- monoclinic TlUO3Cl [P21/m]: r2SCAN+rVV10 formation energy -2.6 eV/atom
- ZnMo2O7 [P21], Mo on Zn's site, in the growth that favours it most: r2SCAN with HSE06 band edges formation energy with Fermi level at valence band top (charge -2) 12.68 eV
- Ba3MgNb2O9 [P-3m1], K on Ba's site, site 2d at 1/3 2/3 0.33: r2SCAN with HSE06 band edges unpaired electrons (charge +1) 0.00, unpaired electrons (charge 0) 1, unpaired electrons (charge -1) 0.00
- orthorhombic NbPSe(0 1 1) surface [Immm], Se-terminated, with P beneath: r2SCAN outer atoms move out from slab middle (Se) 0.19 Å
- D019 Fe3Ge [P63/mmc]: r2SCAN net magnetic moment 1.9 μB/atom; vs measured: net moment 1.5 μB/atom (by magnetisation measurements)
- gittinsite (CaZrSi2O7), point defect N_{O}, 2b position, fractional coordinates 0, 0.23, 0.5: r2SCAN with HSE06 band edges emission width at 300 K (electron capture at charge 0) 0.83 eV
- hexagonal Ta2N [P-31m], dilute point defect O_{N}: r2SCAN heat of solution at saturation 0.96 eV, change of volume 0.7 Å³ per solute atom
- Ba6Ga5O [R-3c], (10-14) surface, ending in half a plane of Ba over Ba and 2 Ga and, on the other side, ending in half a plane of Ba over Ba: r2SCAN mean surface energy 0.54 J/m², mean tensile surface stress averaged over directions 0.7 N/m
- monoclinic In2MoO4(TeO3)2 [P21/c], point defect F_{O}, at (0.08, 0.05, 0.33) on a 4e lattice site: r2SCAN+rVV10 with HSE06 band edges emission width at 300 K (hole capture at charge 0) 0.64 eV
- rhombohedral Ba2CaC6O6N6(01-12) surface [R-3], terminated by O (out of BaO), with Ba (out of BaO) and C beneath: r2SCAN filled surface states above valence top 0.64 eV, tensile surface stress averaged over directions 1.1 N/m
- monoclinic CsSbPo2 [P21/c], point defect Sn_{Sb}, under the most favorable growth conditions for the defect: r2SCAN+rVV10 with HSE06 band edges (remark: further charges may be stable) formation energy with Fermi level at valence band top (charge +1) 0.12 eV, formation energy with Fermi level at valence band top (charge 0) 0.57 eV, formation energy with Fermi level at valence band top (charge -1) 0.91 eV
- orthorhombic Sr2GeSe2S2(1 0 0) surface [Ama2], terminated by a half layer of Sr, with Se beneath: r2SCAN+rVV10 filled surface states above valence top 0.17 eV, tensile surface stress averaged over directions 0.1 N/m
- orthorhombic cadmium beryllium oxide Cd2BeO3(1 1 0) surface [Cmc21], O-terminated, with CdBeO beneath, from the bulk band edges: r2SCAN ionization energy 6.3 eV
- orthorhombic barium strontium silicide BaSrSi [Pnma], barium–strontium anti-site defect pair, charge: 0: r2SCAN energy to exchange two nearby atoms 0.20 eV
- orthorhombic intermetallic Pd2Al(0 0 1) surface [Pnma], Pd-terminated, with Al beneath: r2SCAN work function 4.5 eV
- triclinic copper zinc indium sulfide CuZn3InS5 [P1], point defect H_{i}, under the most favorable growth conditions for the defect: r2SCAN with HSE06 band edges formation energy with Fermi level at valence band top (charge +1) 0.41 eV, formation energy with Fermi level at valence band top (charge -1) 3.52 eV
- Sr5Rh14B10 [Fmmm], (001) surface, ending in Sr over 2 B: r2SCAN work function 1.9 eV
- bixbyite Y2O3, titanium diffusing interstitially, 4+ charge state: r2SCAN (remark: r2SCAN's barrier changed by -0.51 eV from the smaller supercell to the larger, so it may not be converged in the cell's size; this method missed its lab check) migration barrier (in all three dimensions) 1.83 eV
- AgCuCdSiTe4 [I-4], Te vacancy, in the growth that favours it most: r2SCAN+rVV10 with HSE06 band edges formation energy with Fermi level in mid gap 2.08 eV
- tetragonal Ag2MgGeS4(1 1 2) surface [I-4], S-terminated, with 2 S beneath, from the bulk band edges: r2SCAN ionization energy 6.5 eV
- zinc-blende GaSb, nickel diffusing interstitially, neutral charge state: HSE06 migration barrier (in all three dimensions) 0.42 eV
- Cs(C2HO4)(C2H2O4)·2H2O [P-1], (10-1) surface, ending in half a plane of H over O, half a plane of H and Cs, from the bulk band edges: r2SCAN+rVV10 electron affinity 2.2 eV
- cubic Laves phase ZrNi2(1 0 0) surface, terminated by a half layer of Zr, with 2 Ni beneath: r2SCAN surface energy 2.0 J/m2
- zinc-blende ZnS, Al_{Zn}-V_{S}: r2SCAN transition level above valence band (+3/+1) 0.54 eV, transition level above valence band (+1/-1) 1.99 eV
- Zr2TiN [Immm], N migration by the interstitial mechanism, path: the easiest that leads in all three directions: r2SCAN on a learned potential's paths migration barrier in all three directions 3.66 eV
- CdZnSi2P4 [I-4], interstitial H: HSE06 transition level above valence band (+1/-1) 1.52 eV, transition level below conduction band (+1/-1) 0.61 eV
- defect zinc-blende Si3P4, point defect S_{P}: DD-RSH-CAM (remark: further charges may be stable) transition level above valence band (+1/0) 0.88 eV, transition level below conduction band (+1/0) 0.04 eV
- Zr5AlSn3 [P63/mcm], (0001) surface, ending in half a plane of Zr2Al over Zr3Sn3: r2SCAN tensile surface stress averaged over directions 1.5 N/m
- cubic tungsten nitride WN2 [Fd-3m], point defect N_{i}: r2SCAN with HSE06 band edges (remark: further charges may be stable) zero phonon line (hole capture at charge 0) 0.75 eV, relaxation energy (hole capture at charge 0) 0.51 eV, mean phonon energy (hole capture at charge 0) 99 meV, classical barrier to nonradiative capture (hole capture at charge 0) 0.03 eV
- orthorhombic PBr7(1 1 0) surface [Pnma], terminated by a half layer of Br, with a half layer of Br, Br, Br, a half layer of Br, a half layer of Br and P beneath: r2SCAN+rVV10 outer atoms move out from slab middle (Br) -0.15 Å
- X2-Y2SiO5 [C2/c], interstitial O: r2SCAN with HSE06 band edges (remark: further charges may be stable) unpaired electrons (charge +2) 0.00, unpaired electrons (charge +1) 1, unpaired electrons (charge 0) 0.00, unpaired electrons (charge -2) 0.00
- tetragonal LaBiCu2O2S2 [P4mm], point defect Sn_{Bi}, under the most favorable growth conditions for the defect: r2SCAN with HSE06 band edges formation energy with Fermi level at valence band top (charge 0) 2.20 eV, formation energy with Fermi level at valence band top (charge -1) 2.23 eV